First-principles data

[PBE+D3(BJ)] 3C-SiC (F-43m) (remark: doubtful: it includes the strain energy of another functional's geometry): enthalpy of formation = -0.32 eV/atom; vs measured: formation enthalpy = -62.7 kJ/mol (3C, 298 K)
[DFT-PBEsol] TiHfCN (P4mm): enthalpy of formation = -1.48 eV/atom
[PET-OMat-S (machine-learned potential)] In4B4N4AsP3 (P3m1): enthalpy of formation = -0.14 eV/atom
[DFT-PBE] HfTa3Se7O (Pmm2) (remark: doubtful: it includes the strain energy of another functional's geometry): enthalpy of formation = -0.90 eV/atom
[DFT-PBEsol] HfZrSiGeO8 (Pm) (remark: doubtful: it includes the strain energy of another functional's geometry): enthalpy of formation = -2.81 eV/atom
[DFT (r2SCAN)] 3R-MoS2 (R3m) (remark: doubtful: it includes the strain energy of another functional's geometry): enthalpy of formation = -0.99 eV/atom; vs measured: MoS2 (P63/mmc): formation enthalpy = -276 kJ/mol, or -0.954 eV/atom
[DFT-PBEsol] BiSbSe3 (Pnma): enthalpy of formation = -0.31 eV/atom
[DFT-PBE] ZnInAlO4 (R3m): enthalpy of formation = -2.01 eV/atom
[MACE-MPA-0 (machine-learned potential)] MgCdZnO3 (magnesium cadmium zinc oxide) (Imm2): enthalpy of formation = -1.81 eV/atom
[DFT-PBEsol] ScAlN2 (scandium aluminum nitride) (I4_1/amd): enthalpy of formation = -1.62 eV/atom
[PBE+D3(BJ)] Mg3PbO4 (I4mm): enthalpy of formation = -2.00 eV/atom
[MACE-MPA-0 (machine-learned potential)] ZrRuN2 (zirconium ruthenium nitride) (R-3m): enthalpy of formation = -0.62 eV/atom
[DFT-PBEsol] La2Pt3AuSi4 (Amm2): enthalpy of formation = -0.99 eV/atom
[DFT-PBEsol] ZrTiGe2 (zirconium titanium germanide) (P-6m2) (remark: doubtful: it includes the strain energy of another functional's geometry): enthalpy of formation = -0.67 eV/atom
[DFT-PBEsol] GaAlS3 (C2/m) (remark: doubtful: it includes the strain energy of another functional's geometry): enthalpy of formation = -0.87 eV/atom
[SCAN] In4Al2PAs5 (Cm) (remark: doubtful: it includes the strain energy of another functional's geometry): enthalpy of formation = -0.41 eV/atom
[PBE+D3(BJ)] In3Ga3Se2Te4 (Cm): enthalpy of formation = -0.34 eV/atom
[PBE+D3] MgCdSe2O8 (C2/m) (remark: doubtful: it includes the strain energy of another functional's geometry): enthalpy of formation = -1.20 eV/atom
[PET-OMat-S (machine-learned potential)] wurtzite aluminum arsenide: enthalpy of formation = -0.48 eV/atom; vs measured: AlAs (F-43m): formation enthalpy = -27.8 kcal/mol (298 K)
[PBE+D3(BJ)] CaCd2Sb2 (calcium cadmium antimonide) (P-3m1) (remark: doubtful: it includes the strain energy of another functional's geometry): enthalpy of formation = -0.45 eV/atom
[DFT-PBEsol] Al4BSb3As2 (Cm): enthalpy of formation = -0.06 eV/atom
[PET-OMAD-S (machine-learned potential)] Sc3InGaN5 (scandium indium gallium nitride) (Cm): enthalpy of formation = -1.22 eV/atom
[DFT-PBEsol] Ta2MoN3 (tantalum molybdenum nitride) (R32): enthalpy of formation = -1.09 eV/atom
[DFT-PBE] beta-tin(IV) nitride (remark: doubtful: it includes the strain energy of another functional's geometry): enthalpy of formation = 0.46 eV/atom
[PET-OMat-S+D3(BJ) (machine-learned potential)] ε-indium monoselenide: enthalpy of formation = -0.49 eV/atom; vs measured: InSe (R3m): formation enthalpy = -118 kJ/mol, or -0.611 eV per atom (at 298 K)
[SevenNet-0 (machine-learned potential)] SnGeSb4S8 (Cm) (remark: doubtful: it includes the strain energy of another functional's geometry): enthalpy of formation = -0.23 eV/atom
[rev-vdW-DF2] TiMo3S8 (titanium molybdenum sulfide) (P-6m2): enthalpy of formation = -1.10 eV/atom
[PET-OMAD-S (machine-learned potential)] Na3AsS2Se2 (P2_1): enthalpy of formation = -0.72 eV/atom
[DFT-PBE] SnScSbTe4, 2D slab (remark: doubtful: it includes the strain energy of another functional's geometry): enthalpy of formation = -0.53 eV/atom
[DFT-PBEsol] β-digallium triselenide: enthalpy of formation = -0.56 eV/atom; vs measured: Ga2Se3 (phase not stated): formation enthalpy = -406 kJ/mol (298 K, emf cell)
[PBE+D3] 10H-lead diiodide (remark: doubtful: it includes the strain energy of another functional's geometry): enthalpy of formation = -0.98 eV/atom; vs measured: PbI2 (P-3m1): formation enthalpy = -0.6063 eV/atom (standard enthalpy quoted from a thermochemical table)
[DFT (r2SCAN)] HfZrFe4 (P-6m2) (remark: doubtful: it includes the strain energy of another functional's geometry): enthalpy of formation = -0.18 eV/atom